Calculated properties

According to PET-MAD-S 1.6 (machine-learned potential), the scandium tantalum sulfide Sc4TaS2 [#63] has a cell volume per atom of 20.2 Å3/atom.

According to DFT (PBEsol), NdScGe [I4/mmm] has a cell volume per atom of 23.8 Å3/atom.

At the DFT (PBEsol) level, Rb5AuO2Te [#123] shows a cell volume per atom of 33.1 Å3/atom.

At the DFT (PBEsol) level, AgCu9 intermetallic [#47] shows a cell volume per atom of 11.9 Å3/atom.

According to DFT (r2SCAN), MgYLuNi9 intermetallic [#160] has a cell volume per atom of 13.4 Å3/atom.

At the r2SCAN+SOC level, Pd3In [P63/mmc] shows a cell volume per atom of 16.0 Å3/atom.

According to DFT (PBEsol), CsMgBi [P4/nmm] has a cell volume per atom of 37.4 Å3/atom.

At the DFT (r2SCAN) level, the potassium cadmium tin sulfide K2CdSnS4 [#5] shows a cell volume per atom of 28.7 Å3/atom.

At the r2SCAN+rVV10 level, GeBi2S2Te2 [#160] shows a cell volume per atom of 28.2 Å3/atom.

Experimentally, Li3Cu2O4 (C2/m) has a volume of 9.74 Å³/atom (diffraction). According to AM05, Li3Cu2O4 [C2/m] (remark: doubtful) has a cell volume per atom of 9.6 Å3/atom.

According to DFT (r2SCAN), Rb2Cd2OSe2 [#2] has a cell volume per atom of 27.4 Å3/atom.

When MgWO4 (P2/c) is measured, the volume is 11.00 Å³/atom (diffraction). At the hybrid DFT (HSE06) level, wolframite-type MgWO4 [#13] shows a cell volume per atom of 10.9 Å3/atom.

According to DFT (r2SCAN), the cesium rubidium cadmium phosphide CsRbCd2P2 [#164] has a cell volume per atom of 31.4 Å3/atom.

At the PET-OMat-S (machine-learned potential) level, the iron cobalt gallium silicide FeCoGaSi [#216] shows a cell volume per atom of 11.2 Å3/atom.

According to hybrid DFT (HSE06), the francium rubidium bromide Fr4RbBr5 [#71] has a cell volume per atom of 50.7 Å3/atom.

In experiments on BaMoO4 (I41/a), the volume is 16.67 Å³/atom (298 K, diffraction). At the DFT (PBEsol) level, scheelite-type BaMoO4 [#88] shows a cell volume per atom of 16.5 Å3/atom.

According to SevenNet-l3i5 (machine-learned potential), the sodium lithium strontium phosphide Na2Li2SrP2 [#166] has a cell volume per atom of 21.2 Å3/atom.

At the DFT (r2SCAN) level, GaAl2As2Sb [Imm2] shows a cell volume per atom of 24.8 Å3/atom.

According to PET-OMat-S (machine-learned potential), TiFe2Co5 intermetallic [#139] has a cell volume per atom of 11.7 Å3/atom.

According to optPBE-vdW, the yttrium lutetium silicide YLuSi2 [#6] has a cell volume per atom of 21.1 Å3/atom.

Experimentally, Fe5Si3 (P63/mcm) has a volume of 11.58 Å³/atom (diffraction). According to DFT (PBEsol), the iron silicide Fe5Si3 [#65] has a cell volume per atom of 10.3 Å3/atom.

At the DFT (PBEsol) level, Li2UTe3 [C2/m] shows a cell volume per atom of 26.6 Å3/atom.

When Ba3W2O9 (R-3c) is measured, the volume is 14.80 Å³/atom (diffraction). According to DFT (PBEsol), the barium tungsten oxide Ba3W2O9 [#167] has a cell volume per atom of 14.6 Å3/atom.

When YbCuAs2 (P4/nmm) is measured, the volume is 17.98 Å³/atom (diffraction). According to DFT (r2SCAN), YbCuAs2 [P4/nmm] has a cell volume per atom of 18.5 Å3/atom.

At the DFT (PBEsol) level, BaAg2VSe2S2 [#5] shows a cell volume per atom of 23.9 Å3/atom.

When Li3Sb (P63/mmc) is measured, the volume is 19.88 Å³/atom (diffraction). At the DFT (PBEsol) level, α-Li3Sb shows a cell volume per atom of 19.3 Å3/atom.

At the N12 level, Zr2HfSiO8 [I-4] shows a cell volume per atom of 10.4 Å3/atom.

According to hybrid DFT (HSE06), CdZn2S3 [P31m] has a cell volume per atom of 21.7 Å3/atom.

According to DFT (PBEsol), SrCaGa2 intermetallic [#38] has a cell volume per atom of 27.2 Å3/atom.

At the DFT (r2SCAN) level, Rb2InBr5 [P4/mmm] shows a cell volume per atom of 39.3 Å3/atom.

At the PET-OMat-S (machine-learned potential) level, FeNi4 intermetallic [#12] shows a cell volume per atom of 10.9 Å3/atom.

According to PET-MAD-S 1.6 (machine-learned potential), Ta2Rh3 [Fdd2] has a cell volume per atom of 15.4 Å3/atom.